Simulation summary

1. B6AsP5 (space group P31m): an optimally tuned hybrid (PBE-based, with a spin-orbit correction) theoretical smallest vertical gap minus fundamental gap at the optimally tuned hybrid level 0.00 eV
2. Ca2PbSnSi2O10 (space group P-1): hybrid DFT (HSE06) theoretical lowest direct bandgap 4.14 eV
3. Pt2SbTe (space group P-6m2): DFT (r2SCAN) magnetic moment 0.00 Bohr magnetons per atom
4. Rb2ZnSe2 (space group Ibam): r2SCAN+rVV10 formation energy -1.22 eV per atom
5. (0001)-oriented Ti3H5O surface (space group P-3m1): DFT (r2SCAN) vacuum work function 4.79 eV
6. LiNi5Zn2GeAs (space group R3m): r2SCAN+rVV10 average volume per atom 11.5 Å3/atom
7. PbIr2S4 (space group Fd-3m): DFT (r2SCAN) B0 109 GPa
8. C14 ZrOs2: DFT (r2SCAN) average volume per atom 16.7 Å3/atom; vs experimental value: volume = 16.57 Å³/atom (diffraction)
9. mitrofanovite Pt3Te4 (space group R-3m): r2SCAN+rVV10 B0 65 GPa
10. Sr3HfO5 (space group P4/mbm): r2SCAN+rVV10 B0 115 GPa
11. Na2ZnSiO4 (space group Pc): hybrid DFT (HSE06) average volume per atom 12.6 Å3/atom; vs experimental value: volume = 12.51 Å³/atom (diffraction)
12. InNbBO3N (space group P3): DFT (r2SCAN) density 4.03 g/cm^3, E_compound − E_competing phases 74 meV atom⁻¹, cohesive energy 6.05 eV per atom